First-principles data

Task: estimate the MS1 result for Ba2ZnSn [Fm-3m].
Answer: V/N 36.4 A^3/atom

Task: estimate the r2SCAN meta-GGA result for Ca1 Ge1 P1 Pd2 [I4mm, #107].
Answer: crystal density 6.703 g/cm3, mean nearest-neighbour distance 2.557 Å, unit-cell edge length a 4.217 Å, lattice parameter c 9.933 Å and mean distance between the germanium site and the 5 closest atoms 2.480 Å

Q: What does HSE06 hybrid DFT give for C3 Nb1 Ta1 Ti2 [R3m, #160]?
A: The formation energy from the elements is -0.82 eV atom⁻¹.

Task: estimate the r2SCAN meta-GGA result for Ga1 Nb1 Ni4 [C2/m, #12] ((010) plane strained biaxially by +1%).
Answer: maximum first-shell bond length around nickel 2.770 Å and strain perpendicular to the (010) plane -1.403 %

Q: What does MS-PBEl give for silicon [Cmcm, #63]?
A: The V/N is 14.9 A^3/atom.
Experiment gives Si (Fd-3m) a volume of 20.02 Å³/atom (298 K, diffraction).

Q: What does HSE12s give for Ba1 Ga1 Ge1 Sr1 [Amm2, #38]?
A: The N(E) within ~0.2 eV of E_F is 0.399 states/eV per atom and the ⟨v_F⟩ is 3.509 10⁵ m/s.

Q: What does PET-OMAD-S (machine-learned potential) give for Cu4 Mg4 Sb3 Sn1 [P-43m, #215]?
A: The bulk modulus is 69 GPa.

Q: What does DFT-LDA give for Fe1 Mo1 V2 [Fm-3m, #225] (remark: without LO-TO splitting)?
A: The ω_max(Γ) is 273 cm⁻¹.